formula & space group & system & functional & remark & result & measured \\
\hline
Nd2CuO4 & I4/mmm & +0.75% biaxial strain in the (001) plane & CHGNet 0.3.0 (machine-learned potential) & - & volume per atom 14.0 Å^3/atom & unstrained Nd2CuO4 (I4/mmm): volume = 13.57 Å³/atom (293 K, diffraction) \\
rhombohedral MoRuN$_{2}$ & R$\bar{3}$m & at a pressure of 4 GPa & DFT (r2SCAN) & - & a 3.174 Å; lattice parameter c 13.44 Å; ρ 9.562 g/cm³; average nearest-neighbor distance 2.140 Å; min. Ru–1NN distance 2.132 Å; maximum first-shell bond length around ruthenium 2.132 Å & - \\
PtZrS$_{2}$Se$_{2}$ & - & ultrathin sheet, uniaxially strained in-plane by +1.5%, normal to a shortest lattice vector & revPBE & - & conduction-band effective mass 0.49 m_e & - \\
Hf3Zr3Al6C10 & P3m1 & +4.5% biaxial strain in the (11-20) plane, other dimensions held & DFT (r2SCAN) & doubtful & total energy per atom referenced to zero strain 69.50 meV per atom & - \\
orthorhombic barium orthosilicate & - & ε$_{biax}$ = -1.5% in the (010) plane & PET-OMAD-S (machine-learned potential) & - & total energy per atom referenced to zero strain 3.347 meV per atom; mean in-plane stress (negative in compression) -2.353 GPa & - \\
In4AlP5 & Cm & -2.25% uniaxial strain along [010], other dimensions held & DFT-PBEsol & - & average nearest-neighbor distance 2.453 Å; min. P–1NN distance 2.359 Å; maximum first-shell bond length around phosphorus 2.541 Å & - \\
rhombohedral AlInSc$_{2}$O$_{6}$ & R3 & ε$_{biax}$ = +2% in the (0001) plane & mBJ & doubtful & harmonic average of the effective mass of holes over crystal directions 2.109 m_e & - \\
hexagonal BeZrSi & P6$_{3}$/mmc & - & DFT (r2SCAN) & without LO-TO splitting & highest optical phonon frequency at Γ 676 1/cm & - \\
orthorhombic Hf$_{2}$PbSnO$_{6}$ & Amm2 & ε$_{biax}$ = -1% in the (010) plane & DFT (LDA) & - & harmonic average of the effective mass of holes over crystal directions 0.515 m_e; total energy per atom referenced to zero strain 2.329 meV per atom; mean in-plane stress (negative in compression) -2.477 GPa & - \\
NaGe2 & P-3m1 & - & DFT-PBEsol & - & lowest zone-center optical phonon frequency (negative if imaginary) 122.8 1/cm & - \\
Ag3Cu4Al3 & P3m1 & - & DFT (r2SCAN) & doubtful & DOS near E$_{F}$ (about ±0.2 eV) 0.194 states/eV per atom & - \\
α-Ta2C & P-3m1 & - & DFT-PBEsol & - & DOS near E$_{F}$ (about ±0.2 eV) 0.235 states/eV per atom & - \\
monoclinic SnTi$_{2}$Ca$_{3}$O$_{9}$ & Cm & - & DFT-PBE & - & computed electronic band gap 2.85 eV & - \\
monoclinic NbZr$_{2}$CN$_{2}$ & Cm & Cm atomic arrangement with 67% mixed pairs & DFT-PBE & doubtful: it includes the strain energy of another functional's geometry & formation enthalpy -0.91 eV atom⁻¹ & - \\
rhombohedral NbTaLi$_{2}$O$_{6}$ & R3 & ε$_{biax}$ = -1% in the (0001) plane & GLLB-SC & - & harmonic average of the effective mass of holes over crystal directions 2.236 m_e & - \\
orthorhombic SnGeSi$_{2}$O$_{8}$ & Cmm2 & - & DFT-PBE & - & conduction-band effective mass 0.27 m_e & - \\
orthorhombic VTaN$_{2}$ & Pmm2 & under uniaxial strain of -1% in the [100] direction & DFT-PBE & - & lowest zone-center optical phonon frequency (negative if imaginary) 235.9 1/cm & - \\
orthorhombic Li$_{2}$NaRbO$_{2}$ & Pmn2$_{1}$ & under uniaxial strain of -1.2% in the [001] direction & PET-MAD-S 1.6 (machine-learned potential) & - & volume per atom 15.4 Å^3/atom & - \\
rhombohedral Al$_{2}$LuBO$_{6}$ & R32 & - & DFT-PBE & - & conduction-band effective mass 0.44 m_e & - \\
tetragonal AgRu & P4/mmm & - & DFT-PBEsol & without LO-TO splitting & highest optical phonon frequency at Γ 215 1/cm & - \\
tetragonal Bi$_{2}$GaTl & P4/mmm & - & PET-OMAD-S (machine-learned potential) & - & C$_{44}$ 11.36 GPa; Voigt-Reuss-Hill Poisson ratio ν$_{VRH}$ 0.401; longitudinal sound speed in the polycrystalline material 2.360 km/s; v$_{t}$ (polycrystal) 0.959 km/s; elastic-constant Debye temperature T$_{D}$ 106.9 K & - \\
cubic rhodium silicide & P2$_{1}$3 & - & DFT-PBE & without LO-TO splitting & highest optical phonon frequency at Γ 347 1/cm & - \\
trigonal hafnium ditelluride & P$\bar{3}$m1 & under uniaxial strain of -3% in the [1$\bar{1}$00] direction & r²SCAN+rVV10 & - & lowest zone-center optical phonon frequency (negative if imaginary) 95.05 1/cm & - \\
orthorhombic FeLuSi$_{2}$ & Pnma & - & DFT-PBE & - & a 7.399 Å; unit cell dimension b 6.201 Å; lattice parameter c 5.299 Å & - \\